SrLa6OsI12 (R-3): theory against experiment

Volume: calculated: r²SCAN+rVV10 42.19 Å³/atom | experiment: 42.43 Å³/atom (diffraction)